DFT results

tetragonal SrRh2Sn2 in P4/nmm, #129 was studied in optB88-vdW (remark: doubtful: it includes the strain energy of another functional's geometry), where its enthalpy of formation equals -0.35 eV per atom.

orthorhombic K2Pd2CoS4 in Fmmm, #69 was studied in MACE-MPA-0 (machine-learned potential), where its enthalpy of formation equals -0.70 eV per atom.

Within PET-OMat-S (machine-learned potential), orthorhombic Ba2Pt5Au5 in Pmmm, #47 is found to have an enthalpy of formation of -0.51 eV per atom.

Within DFT-r2SCAN, orthorhombic Ba6Zn2HgIn3 in Immm, #71 is found to have an enthalpy of formation of -0.42 eV per atom.

Within DFT-r2SCAN, tetragonal CsHBr2 in I4/mcm, #140 is found to have an enthalpy of formation of -1.29 eV per atom.

Within MACE-MPA-0 (machine-learned potential), rhombohedral MgSn2As2 in R-3m, #166 is found to have an enthalpy of formation of -0.22 eV per atom.

orthorhombic Au3In5Sb in Imm2, #44 was studied in GAM (remark: doubtful: it includes the strain energy of another functional's geometry), where its enthalpy of formation equals 0.06 eV per atom.

tetragonal CeRh2Ge2 in I4/mmm, #139 was studied in DFT-PBEsol, where its enthalpy of formation equals -0.86 eV per atom.

hexagonal HfAuIn in P-6m2, #187 was studied in DFT-r2SCAN, where its enthalpy of formation equals -0.35 eV per atom.

Within DFT-r2SCAN, orthorhombic ZnTe (zinc telluride) in Pmmn, #59 is found to have an enthalpy of formation of -0.47 eV per atom. Measurements on ZnTe (F-43m) find a formation enthalpy of -119 kJ/mol, or -0.618 eV per atom (at 298 K).

Within DFT (LDA), tetragonal Zr2PdAl2 in P4/mbm, #127 (remark: doubtful: it includes the strain energy of another functional's geometry) is found to have an enthalpy of formation of -0.63 eV per atom.

U2OsAl3 in P63/mmc was studied in SevenNet-0 (machine-learned potential), where its enthalpy of formation equals -0.30 eV per atom.

Within PET-OMAD-S (machine-learned potential), trigonal ScAgTe2 in P-3m1, #164 is found to have an enthalpy of formation of -0.78 eV per atom.

Within PET-OMat-S (machine-learned potential), monoclinic SrZn2Sn2 in P21/m, #11 is found to have an enthalpy of formation of -0.37 eV per atom.

Within DFT-r2SCAN, monoclinic Ta4Nb4Cr12Co3Ni in C2/m, #12 (remark: doubtful) is found to have an enthalpy of formation of 0.06 eV per atom.

Within r2SCAN+rVV10, PbSnO3 in R-3 is found to have an enthalpy of formation of -1.67 eV per atom.